Computed values

monoclinic PNO₂F₆ [C2/m, monoclinic], -1% (001) biaxial strain; r²SCAN+D3(BJ); lattice parameter along the a axis 8.477 Å; lattice parameter b 5.476 Å; lattice parameter c 4.826 Å; density ρ 2.832 g/cm³; average nearest-neighbour interatomic distance 1.472 Å; shortest bond length from F to its first coordination sphere 1.612 Å
Zr3AlN [Cmcm]; r2SCAN; lattice parameter along the a axis 3.372 Å; lattice parameter b 11.55 Å; lattice parameter c 8.987 Å; density ρ 5.973 g/cm³; average nearest-neighbour interatomic distance 2.395 Å; shortest bond length from Zr to its first coordination sphere 2.264 Å [lab value: a = 3.369, b = 11.498, c = 8.982 Å (single crystal, single-crystal X-ray diffraction, on the paper's own axes)]
monoclinic HfSbTe₄ [C2/m, monoclinic], C2/m ordering, 67% unlike pairs; r²SCAN+D3(BJ); lattice parameter along the a axis 15.04 Å; lattice parameter b 3.941 Å; lattice parameter c 7.375 Å; density ρ 7.042 g/cm³; average nearest-neighbour interatomic distance 2.902 Å
monoclinic MnBPb [P2₁/m, monoclinic], all spins aligned parallel; PBEsol; lattice parameter along the a axis 5.349 Å; lattice parameter b 3.017 Å; lattice parameter c 5.880 Å; density ρ 9.800 g/cm³; average nearest-neighbour interatomic distance 2.197 Å
triclinic AlInCu₂S₂Se₂ [P1, triclinic], at 3 GPa; HSE06; lattice parameter along the a axis 5.509 Å; lattice parameter b 5.513 Å; lattice parameter c 6.708 Å; density ρ 4.900 g/cm³; average nearest-neighbour interatomic distance 2.317 Å; shortest bond length from Al to its first coordination sphere 2.250 Å
TaSn3SSe7 [P3m1], +0.5% biaxial strain in the (0001) plane; r²SCAN+D3(BJ); lattice parameter along the a axis 3.743 Å; lattice parameter c 24.68 Å; density ρ 6.222 g/cm³; average nearest-neighbour interatomic distance 2.662 Å; shortest bond length from Se to its first coordination sphere 2.640 Å; longest Se–X distance (X = first-shell neighbor) 2.690 Å
orthorhombic CuIrRuNb [Pmmm, orthorhombic]; r2SCAN; lattice parameter along the a axis 3.617 Å; lattice parameter b 3.922 Å; lattice parameter c 4.003 Å; density ρ 13.15 g/cm³; average nearest-neighbour interatomic distance 2.668 Å; shortest bond length from Nb to its first coordination sphere 2.668 Å
Y5CoHg4 [P4/mmm]; r2SCAN; lattice parameter along the a axis 3.622 Å; lattice parameter c 18.54 Å; density ρ 8.919 g/cm³; average nearest-neighbour interatomic distance 3.143 Å; shortest bond length from Hg to its first coordination sphere 3.180 Å; longest Hg–X distance (X = first-shell neighbor) 3.838 Å